Calculated properties

Within PET-OMat-S (machine-learned potential), NbV2In (Ama2) (+1.5% biaxial strain in the (001) plane) is found to have a volume of 16.9 Å³ per atom.
rutile O2Ti ((100)-plane biaxial strain: -0.75%) was studied in GFN1-xTB (tight binding), where its volume equals 9.2 Å³ per atom. Measurements on unstrained O2Ti (P42/mnm) find a volume of 10.40 Å³/atom (diffraction).
Within PBEsol+D3(BJ), Zn2SSe (F-43m) is found to have a volume of 20.8 Å³ per atom.
Ga2PBi (R3m) (-2% uniaxial strain along [0001]) was studied in LDA, where its volume equals 24.6 Å³ per atom.
Within LDA, monoclinic ordered In0.25Ga0.75As0.75Sb0.25 (Cm) (under uniaxial strain of +1.5% in the [001] direction) is found to have a volume of 25.4 Å³ per atom.
Within PBEsol, orthorhombic O2Sn (C222_1) is found to have a volume of 22.5 Å³ per atom. As measured, O2Sn (P42/mnm) has a volume of 11.91 Å³/atom (diffraction).
Within PET-OMAD-S (machine-learned potential), monoclinic Ag3Ir3Mo2W4 (Pm) ((001)-plane biaxial strain: -3%) is found to have a volume of 14.8 Å³ per atom.
Within PBEsol, trigonal ordered Mg0.5Zn0.5S0.5Se0.5 (P3m1) ((0001)-plane biaxial strain: +1.2%) is found to have a volume of 22.8 Å³ per atom.
Within GFN1-xTB (tight binding), HfTi3O8 (Cm) is found to have a volume of 11.3 Å³ per atom.
trigonal Ni2Pd (P-3m1) (under uniaxial strain of -1% in the [0001] direction) was studied in PET-OMat-S (machine-learned potential), where its volume equals 12.4 Å³ per atom.
Within LDA, WMoS3Se (P3m1) is found to have a volume of 17.7 Å³ per atom.
monoclinic ordered CGe0.5Si0.5 (C2/m) (at 3 GPa) was studied in PBE, where its volume equals 11.1 Å³ per atom.
Within MACE-MPA-0 (machine-learned potential), monoclinic Co3Ni3Pd2 (Pm) ((001)-plane biaxial strain: -1%) is found to have a volume of 12.1 Å³ per atom.
Within TPSS, trigonal C3GeSi3Sn (P3m1) (at 6 GPa) is found to have a volume of 13.6 Å³ per atom.
Within PBE, ScIn3O6 (R-3) is found to have a volume of 12.9 Å³ per atom.
tetragonal O6Pb2SnTi (P4mm) (under uniaxial strain of -1% in the [100] direction) was studied in PBEsol, where its volume equals 13.1 Å³ per atom.